First-principles data

Compound  Symmetry  System  Functional  Remark  Result  experimental value
wolframite-type InVO$_{4}$  P2/c  ε$_{biax}$ = +2% in the (100) plane, all other strains zero  CHGNet 0.3.0 (machine-learned potential)  -  energy relative to the unstrained cell 7.291 meV/atom; mean in-plane stress, positive in tension 4.886 GPa  -
Nb$_{4}$GaS$_{8}$  F$\bar{4}$3m  at 4 gigapascals  MACE-MPA-0 (machine-learned potential)  -  volume 19 Å³ per atom  Nb4GaS8 (F-43m) at ambient pressure: volume 19.14 Å³/atom (293 K, diffraction)
TiRuPtZn  I-4m2  on the lattice of TiCoPtZn  AM05  -  density of states within about 0.4 eV of the Fermi level 0.182 states/eV per atom  -
AlB$_{5}$N$_{5}$As  P$\bar{6}$m2  -  DFT (LDA)  -  hole mass (harmonic mean over directions) 0.107 m_e  -
NiAgAl$_{2}$  Imm2  -  MS-PBEl  -  density of states within about 0.2 eV of the Fermi level 0.392 states/eV per atom; mean Fermi velocity 6.861 10⁵ m/s  -
GaSCl  Amm2  +1.5% isotropic strain within the (001) plane  HSE06+D3  -  lattice constant a 3.639 Å; lattice constant b 7.221 Å; lattice constant c 6.593 Å; density 2.631 g/cm³; mean distance to the nearest neighbour 2.147 Å; shortest distance from Cl to its first shell of neighbours 2.124 Å  -
Cd$_{3}$HgZn$_{4}$Se$_{8}$  R3m  -  DFT-HSE06  -  computed smallest direct gap 1.158 eV  -
ScFeCr$_{2}$O$_{6}$  R3  -  DFT-PBEsol  not the ground state  density of states within about 0.2 eV of the Fermi level 0.860 states/eV per atom; spin polarisation near the Fermi level 11.08 %; largest spin moment on one atom 3.850 μB  -
Cr4NiGaC2  P-6m2  -  WC  -  density of states within about 0.2 eV of the Fermi level 1.052 states/eV per atom  -
BaMnZnF$_{6}$  P312  -  MACE-MPA-0 (machine-learned potential)  -  bulk modulus 55 GPa  -
Ba3Y4O9  R3  +2.4% biaxial strain in the (0001) plane  DFT (LDA)  -  computed smallest direct gap 3.235 eV  unstrained Ba3Y4O9 (R3): band gap 5.59 eV (powder, diffuse reflectance)
SrCo$_{2}$O$_{3}$  Cmmm  -  DFT-PBEsol  doubtful  magnetic moment 0.4 μB per atom  -
HfRu$_{2}$Cu  P4/mmm  at 8 gigapascals  DFT-PBEsol  -  density of states within about 0.2 eV of the Fermi level 1.080 states/eV per atom; mean Fermi velocity 3.481 10⁵ m/s  -
Ge$_{2}$H$_{4}$O$_{2}$SSe  Pc  -  RS-DDH  -  computed smallest direct gap 4.554 eV  -
Nb3W6Mo2  C2/m  on the lattice of V3W6Mo2  HSEsol  -  density of states within about 0.4 eV of the Fermi level 0.339 states/eV per atom  -
FeMoCo$_{16}$  C2/m  -  MACE-MPA-0 (machine-learned potential)  -  formation energy 0.0 eV per atom  -
trippkeite CuAs$_{2}$O$_{4}$  -  -  rev-vdW-DF2  doubtful  hole mass (harmonic mean over directions) 3.046 m_e  -
Sr$_{2}$CaMgCu$_{4}$P$_{4}$  C2/m  -  DFT-r2SCAN  -  formation energy -0.8 eV per atom  -
CaAuAs  P$\bar{6}$m2  under uniaxial strain of +2.4% in the [1$\bar{1}$00] direction, other dimensions fixed  DFT-r2SCAN  -  reflectance at 589 nm 41.66 %; refractive index at 589 nm 3.926; extinction coefficient at 589 nm 1.628; refractive index at 193 nm 1.698; extinction coefficient at 193 nm 1.521  -
NaCaSb  F$\bar{4}$3m  -  r2SCAN50  -  onset of strong absorption (10 per μm) 4.648 eV; reflectance at 589 nm 14.54 %; refractive index at 589 nm 2.233; extinction coefficient at 589 nm 0.000; refractive index at 193 nm 2.671; extinction coefficient at 193 nm 3.537  -
TiCu$_{2}$Zn  P4/mmm  cell parameters taken from MnCu$_{2}$Zn  DFT-PBEsol  -  density of states within about 0.4 eV of the Fermi level 0.711 states/eV per atom  -
Lu$_{4}$AlSiNO$_{8}$  P2$_{1}$/c  -  MACE-MPA-0 (machine-learned potential)  -  shear modulus (Hill average) 71.91 GPa; Young's modulus (Hill average) 185.8 GPa; Poisson's ratio (Hill average) 0.292; longitudinal speed of sound in a polycrystal 5.641 km/s; transverse speed of sound in a polycrystal 3.058 km/s; elastic Debye temperature 433.0 K  -
Ni$_{4}$P$_{2}$O$_{9}$  Pnma  -  DFT-PBEsol  doubtful  lowest optical phonon at the zone centre (negative if imaginary) -657.4 cm⁻¹  -
InAsS  C2/m  -  rev-vdW-DF2  -  formation energy -0.4 eV per atom  -